{"compound": "Mg2Cd4S3Se3", "space_group": "No. 156", "system": "under 3 GPa pressure", "method": "B3PW91", "computed band gap [eV]": 2.51}
{"compound": "Au2In2Sb", "space_group": "No. 164", "system": "uniaxial strain ε = -3% along [11-20]", "method": "HSE06 hybrid DFT", "computed band gap [eV]": 0.00}
{"compound": "InTlSe2", "space_group": "No. 160", "method": "HSE06 hybrid DFT", "computed band gap [eV]": 0.00, "measured": "InTlSe2 (I4/mcm): band gap = 1.2 eV (indirect)"}
{"compound": "Sr2Au2ZnSi5", "space_group": "No. 38", "system": "+1% strain along the [100] axis, no transverse cell relaxation", "method": "r²SCAN+SOC", "computed band gap [eV]": 0.00}
{"compound": "weberite-type La3TaO7", "system": "uniaxial strain ε = -3% along [010]", "method": "r²SCAN0+SOC", "computed band gap [eV]": 5.92, "measured": "unstrained La3TaO7 (orthorhombic weberite, Cmcm): band gap = 4.6 eV"}
{"compound": "CuAlSnSe4", "space_group": "No. 82", "method": "HSE06 hybrid DFT", "computed band gap [eV]": 1.78, "measured": "CuAlSnSe4 (tetragonal): band gap = 1.9 eV"}
{"compound": "CuAlSnTe4", "space_group": "I-4", "method": "GW (G0W0 from HSE06)", "computed band gap [eV]": 1.19}
{"compound": "CrBr2Cl", "space_group": "P1", "method": "r²SCAN+rVV10", "computed band gap [eV]": 2.06}
{"compound": "Cd6S5Se", "space_group": "P31m", "method": "HSE12", "computed band gap [eV]": 2.42}
{"compound": "fluorite cadmium(II) fluoride", "space_group": "No. 225", "system": "uniaxial strain ε = -0.75% along [111]", "method": "evGW@r²SCAN", "computed band gap [eV]": 6.92, "measured": "unstrained CdF2 (Fm-3m): band gap = 7.8 eV (an indirect gap, at an unstated temperature)"}
{"compound": "calcium nitride fluoride", "space_group": "No. 227", "method": "PBEsol+D3(BJ)", "computed band gap [eV]": 1.87}
{"compound": "RbMgAuS2", "space_group": "Cmme", "method": "SOGGA", "computed band gap [eV]": 1.96}